Simulation summary

[DFT-PBEsol] YRuCo2Ga4 [R-3m]: a = 4.041 Å, unit cell dimension c = 25.54 Å, density = 8.092 g/cm³, average nearest-neighbor distance ⟨d_NN⟩ = 2.518 Å, minimum nearest-neighbour distance = 2.442 Å
[r2SCAN+D3(BJ)] Bi2Sb2S3 [R-3m]: a = 4.104 Å, unit cell dimension c = 39.76 Å
[hybrid DFT (HSE06)] RaAgSF [P4/nmm]: a = 4.340 Å, unit cell dimension c = 9.553 Å, density = 7.103 g/cm³, average nearest-neighbor distance ⟨d_NN⟩ = 2.703 Å, minimum nearest-neighbour distance = 2.693 Å
[DFT (r2SCAN)] ScRhCu4 [F-43m], Hf_{Sc} defect, site fraction 1/4: a = 6.813 Å, average distance from the dopant site to its 16 nearest neighbors = 2.846 Å, atomic volume change ΔΩ/Ω_0 = -0.113 %
[hybrid DFT (HSE06)] thortveitite-type Sc2Ge2O7, Lu_{Sc} defect, site fraction 1/8: a = 6.580 Å, unit-cell edge length b = 8.729 Å, unit cell dimension c = 4.915 Å, average distance from the dopant site to its 6 nearest neighbors = 2.258 Å, atomic volume change ΔΩ/Ω_0 = 0.638 %
[DFT (r2SCAN)] PbSi3 [P-4m2]: a = 4.070 Å, unit cell dimension c = 5.870 Å
[hybrid DFT (HSE06)] SrCu2O2 [I4_1/amd], P_{O} defect, site fraction 1/20: a = 5.520 Å, unit cell dimension c = 9.925 Å, average distance from the dopant site to its 2 nearest neighbors = 2.158 Å, atomic volume change ΔΩ/Ω_0 = 2.162 %
[DFT (r2SCAN)] YFeC [P4_2/mmc], Mn_{Fe} defect, site fraction 1/8: a = 3.694 Å, unit cell dimension c = 6.936 Å, average distance from the dopant site to its 2 nearest neighbors = 1.891 Å, atomic volume change ΔΩ/Ω_0 = 0.347 %
[DFT (r2SCAN)] MgWPd6 [P4/mmm]: a = 3.907 Å, unit cell dimension c = 7.856 Å
[DFT (r2SCAN)] Hf12NiPd11Ga12 [P3]: a = 7.130 Å, unit cell dimension c = 13.81 Å
[DFT (r2SCAN)] Sr3Pt4Zn4 [I-42m]: a = 7.798 Å, unit cell dimension c = 7.798 Å
[DFT (r2SCAN)] La2AuSb4 [P-4m2], Sn_{Sb} defect (site 2 of 3), x_Sn = 25%: a = 4.506 Å, unit cell dimension c = 10.07 Å, average distance from the dopant site to its 8 nearest neighbors = 3.333 Å, atomic volume change ΔΩ/Ω_0 = -0.128 %
[r2SCAN+D3(BJ)] 1T-NbS2 [P-3m1]: a = 3.369 Å, unit cell dimension c = 5.879 Å [expt.: NbS2 (P-3m1): a = 3.42, c = 5.938 Å (film, 293 K, synchrotron powder XRD)]
[DFT (r2SCAN)] Ga2SSe2 [Imm2], Te substituting for Se, 1 in 18: a = 3.852 Å, unit-cell edge length b = 11.43 Å, unit cell dimension c = 5.589 Å, average distance from the dopant site to its 3 nearest neighbors = 2.613 Å, atomic volume change ΔΩ/Ω_0 = 1.196 %
[DFT (r2SCAN)] TaRu2In [P4/mmm], Cd_{In} defect, site fraction 1/8: a = 3.176 Å, unit cell dimension c = 6.369 Å, average distance from the dopant site to its 14 nearest neighbors = 2.975 Å, atomic volume change ΔΩ/Ω_0 = -0.119 %
[DFT (r2SCAN)] Ti4BN2 [Cmcm]: a = 3.046 Å, unit-cell edge length b = 9.878 Å, unit cell dimension c = 10.22 Å
[DFT (r2SCAN)] SrLa2P [Cm]: a = 7.232 Å, unit-cell edge length b = 4.175 Å, unit cell dimension c = 10.94 Å
[DFT (r2SCAN)] In8N7As [Pm]: a = 6.317 Å, unit-cell edge length b = 3.605 Å, unit cell dimension c = 11.86 Å
[DFT (r2SCAN)] Ni2InSn [Pmm2], Cu_{Ni} defect (site 1 of 4), site fraction 1/12: a = 4.382 Å, unit-cell edge length b = 5.226 Å, unit cell dimension c = 8.955 Å, average distance from the dopant site to its 10 nearest neighbors = 2.638 Å, atomic volume change ΔΩ/Ω_0 = 0.606 %
[DFT (r2SCAN)] Ge5Si2C [Cmm2], N_{C} defect, site fraction 1/4: a = 7.482 Å, unit-cell edge length b = 7.587 Å, unit cell dimension c = 5.336 Å, average distance from the dopant site to its 4 nearest neighbors = 2.107 Å, atomic volume change ΔΩ/Ω_0 = 0.490 %
[DFT (r2SCAN)] ordered Mg0.25Cd0.75S0.5Se0.5 [Amm2], P_{Se} defect, site fraction 1/8: a = 4.154 Å, unit-cell edge length b = 8.397 Å, unit cell dimension c = 12.02 Å, average distance from the dopant site to its 4 nearest neighbors = 2.518 Å, atomic volume change ΔΩ/Ω_0 = -0.650 %
[DFT-PBEsol] Ru6RhAl7 [P4/mmm]: a = 2.974 Å, unit cell dimension c = 20.84 Å
[DFT-PBEsol] AuBi, (001) film, about 12 Å thick: a = 5.825 Å, unit-cell edge length b = 5.825 Å, average nearest-neighbor distance ⟨d_NN⟩ = 2.837 Å, geometric thickness (center to center of the outermost atoms) = 8.707 Å
[hybrid DFT (HSE06)] SrSnO3 [R-3c]: a = 5.738 Å, unit cell dimension c = 13.89 Å, density = 6.397 g/cm³, average nearest-neighbor distance ⟨d_NN⟩ = 2.144 Å, minimum nearest-neighbour distance = 2.051 Å [expt.: SrSnO3 (perovskite, Pnma): density 6.434 g/cm³ (from unit-cell volume)]